Simulation summary

When C8H12N4 (P-1) (external pressure of 1 GPa) is calculated with HSE06+D3(BJ), the average volume per atom is 8.7 Å³/atom. In experiments on C8H12N4 (P-1) at ambient pressure, the volume is 9.86 Å³/atom (183 K, diffraction). When barium aluminum tin oxide (BaAl2SnO6) (P4/mmm) is calculated with LAK, the average volume per atom is 10.9 Å³/atom. We ran PBEsol on iridium germanide (IrGe2) (Fm-3m) and found that its average volume per atom is 17.2 Å³/atom. We ran PBEsol on ZrV2Te4 (C2/m) and found that its average volume per atom is 23.8 Å³/atom.